[r2SCAN+rVV10] HfNbTe (P4/nmm): magnetic moment = 0.0 μB/atom
[r²SCAN] trigonal Na2PtBr6 (P-31m, No. 162): formation energy per atom = -0.9 eV atom⁻¹ [experimental value: Na2PtBr6 (phase not stated): formation enthalpy = -221.8 kcal/mol, or -1.069 eV/atom (298 K)]
[r²SCAN] orthorhombic Na2BaZnAs2 (Pmc21, No. 26): magnetic moment = 0.0 μB/atom
[r²SCAN] Cr2SeSBr (Pnma): computed bandgap = 0.8 eV
[r2SCAN+U] Cr2O(PO4) (C2/c): maximum atomic magnetic moment μ_max = 3.09 Bohr magnetons, Js = 0.00 T, lowest energy among non-FM spin configurations, referenced to FM = -111 meV per magnetic atom
[r2SCAN+rVV10] hexagonal VMoBr6 (P-6, No. 174): formation energy per atom = -0.9 eV atom⁻¹
[r2SCAN+rVV10] KTaTe3 (P63/mmc): formation energy per atom = -0.6 eV atom⁻¹
[GGA-PBE] BeP2O6 (I-42d): mean atomic volume = 13 Å3/atom [experimental value: BeP2O6 (P21/c): volume = 11.51 Å³/atom (diffraction)]
[r²SCAN] monoclinic BaSrTi2Se6 (C2, No. 5): mass density = 5.07 g/cc, ΔE vs. competing phases = 55 meV per atom, crystal binding energy relative to isolated atoms = 4.53 eV atom⁻¹, density of states at the Fermi level = 0.02 per eV per atom
[r2SCAN+rVV10] monoclinic Cu2PtCl6 (C2/m, No. 12): maximum atomic magnetic moment μ_max = 0.56 Bohr magnetons, Js = 0.00 T, lowest energy among non-FM spin configurations, referenced to FM = -9 meV per magnetic atom
[HSE06] trigonal Tm2O2Se (P-3m1, No. 164) (remark: 4f levels left out): computed bandgap = 3.1 eV
[r²SCAN] monoclinic Be5(BF4)2F8 (C2, No. 5): high-frequency dielectric constant ε∞ (r2SCAN) = 1.72
[GGA-PBEsol] orthorhombic YCoH4 (Cmcm, No. 63): magnetic moment = 0.0 μB/atom
[r²SCAN] rhombohedral MnFe4 (R-3m, No. 166): formation energy per atom = 0.2 eV atom⁻¹
[r²SCAN] MgZr3Te6 (R-3): formation energy per atom = -1.1 eV atom⁻¹
[r2SCAN+rVV10] triclinic Co(NH3)(NH2)Cl (P1, No. 1): magnetic moment = 0.0 μB/atom